DFT results

Within GGA-PBEsol, Sb2 Zn3 (space group P4_2/nmc) is found to have an electronic DOS in a window of about ±0.4 eV centered on the Fermi energy of 0.149 states/eV per atom.

Within GGA-PBEsol, Co4 Nb1 Ta1 (space group P-6m2) (+2% (0001) biaxial strain) is found to have an electronic DOS in a window of about ±0.4 eV centered on the Fermi energy of 1.428 states/eV per atom, a near-EF spin polarization of -8.18 %, a largest local magnetic moment (spin contribution) of 0.828 μ_B and an average in-plane normal stress (+ tensile, − compressive) of 7.891 GPa.

NbMo3N4 (space group P-6m2) (+1% biaxial strain in the (0001) plane, other dimensions held) was studied in r²SCAN (remark: doubtful: the average over energy may be far from the value at the Fermi level itself, and can even change the other way), where its electronic DOS in a window of about ±0.4 eV centered on the Fermi energy equals 0.451 states/eV per atom.

Within PBE+D3(BJ), PtSSe (space group P3m1) (+2% uniaxial strain along [1-100], other dimensions held) is found to have an electronic DOS in a window of about ±0.4 eV centered on the Fermi energy of 0.213 states/eV per atom, a strain energy Es of 4.507 meV/atom and a σ_uniaxial (tensile > 0) of 3.963 GPa.

Within AM05, C14 TiFe2 (-3% (0001) biaxial strain) is found to have an electronic DOS in a window of about ±0.4 eV centered on the Fermi energy of 1.251 states/eV per atom, a near-EF spin polarization of -2.55 % and a largest local magnetic moment (spin contribution) of 0.807 μ_B. In experiments on TiFe2 (P63/mmc), the ordered moment is 1.4 μB (for Fe, the largest, on the 6h site, at 4 K).

Within revPBE, Cu2 Ta1 Zr1 (space group P4mm) (at 2 GPa) is found to have an electronic DOS in a window of about ±0.4 eV centered on the Fermi energy of 0.912 states/eV per atom.

Co2 Li1 S4 (space group Fd-3m) was studied in LDA (remark: doubtful), where its electronic DOS in a window of about ±0.4 eV centered on the Fermi energy equals 0.542 states/eV per atom.

Hf1 N3 Ta1 Ti1 (space group P3m1) was studied in GGA-PBE, where its electronic DOS in a window of about ±0.4 eV centered on the Fermi energy equals 0.376 states/eV per atom.

Within LDA, Nb2 O8 V1 W1 (space group Pm) is found to have an electronic DOS in a window of about ±0.4 eV centered on the Fermi energy of 0.487 states/eV per atom, a near-EF spin polarization of 18.49 % and a largest local magnetic moment (spin contribution) of 1.398 μ_B.

Within LDA, Ge1 Hf1 Si1 Zr1 (space group Pm) is found to have an electronic DOS in a window of about ±0.4 eV centered on the Fermi energy of 0.342 states/eV per atom.

Within r²SCAN+rVV10, W3SnS5Se3 (space group P3m1) is found to have an electronic DOS in a window of about ±0.4 eV centered on the Fermi energy of 0.162 states/eV per atom.

Pt3Fe (space group P4/mmm) (+1.2% biaxial strain in the (001) plane) was studied in GGA-PBE, where its electronic DOS in a window of about ±0.4 eV centered on the Fermi energy equals 0.982 states/eV per atom, its largest local magnetic moment (spin contribution) equals 3.303 μ_B, its strain energy Es equals 3.461 meV/atom and its average in-plane normal stress (+ tensile, − compressive) equals 2.886 GPa. Measurements on unstrained Pt3Fe (phase not stated) find an ordered moment of 3.3 μB (for Fe).